With PET-OMAD-S (machine-learned potential), we obtain for Sn2BiSbSe5 (Cmc21) an atomic volume of 28.1 A^3/atom.

With HSE12s, we obtain for L12 LaPd3 (Pm-3m) an atomic volume of 18.6 A^3/atom. In the lab, it shows a volume of 18.89 Å³/atom (diffraction).

With rev-vdW-DF2, we obtain for ScBi3Sb2S9 (P3m1) an atomic volume of 24.7 A^3/atom.

Calculations on Ti3AlC (Pm-3m) with DFT-PBEsol yield an atomic volume of 14.2 A^3/atom.

With PET-OMat-S (machine-learned potential), we obtain for Ba3CoNb2O9 (P-3m1) an atomic volume of 14.2 A^3/atom.

Calculations on In2Au4SbBi (F222) with DFT-PBEsol yield an atomic volume of 23.1 A^3/atom.

With DFT-r2SCAN, we obtain for VWO5 (Cm) an atomic volume of 12.9 A^3/atom.

Calculations on Pb2Sn2MgS5 (R3m) (under 8 GPa pressure) with DFT-r2SCAN yield an atomic volume of 21.6 A^3/atom.